With HSE06 hybrid DFT, we obtain for hexagonal NbFeSb (niobium iron antimonide) (P6₃mc, No. 186) (on the lattice of HfFeSb) a computed band gap Eg of 0.29 eV. Experimentally, unstrained NbFeSb (F-43m) has a band gap of 0.41 eV (room-temperature FTIR reflectance).
Calculations on orthorhombic Mg1 Pd2 Zr1 (Cmmm, No. 65) (+4.5% biaxial strain in the (100) plane, other dimensions held) with mBEEF yield a computed band gap Eg of 0.00 eV.
Calculations on cubic Cr1 Ir3 (Pm-3m, No. 221) with OFR2 yield a computed band gap Eg of 0.00 eV.
With DFT (PBEsol), we obtain for Nb2MoIr3Co6 (Pmmm) (+1.2% biaxial strain in the (001) plane) a computed band gap Eg of 0.00 eV.
Calculations on CdAg4As2 (R-3m) (on the lattice of MgAg4As2) with HSE06 hybrid DFT yield a computed band gap Eg of 0.00 eV.
With HISS, we obtain for monoclinic C6 F1 I2 N3 O6 (C2, No. 5) (at 0.5 GPa) a computed band gap Eg of 3.38 eV.
With HSE06 hybrid DFT, we obtain for TiSi2-type RuAl₂ (+2.4% uniaxial strain along [010]) a computed band gap Eg of 0.59 eV. Experimentally, unstrained RuAl2 (Fddd) has a band gap of 0.3 eV (polycrystal, 95% dense, Arrhenius fit of resistivity above 500 K).
Calculations on Nb4Ta3Mo2 (P-3m1) (at 6 GPa) with TM yield a computed band gap Eg of 0.00 eV.